Formula, Space group, lab value, Method, Result
rhombohedral ordered Mg0.5Zn0.5TiO3, R3, -, G0W0 with spin-orbit coupling, calculated band gap 5.40 eV
BaAu2S2, I41/amd, "volume = 26.10 Å³/atom (293 K, diffraction)", r2SCAN+rVV10, cell volume per atom 26.3 Å^3/atom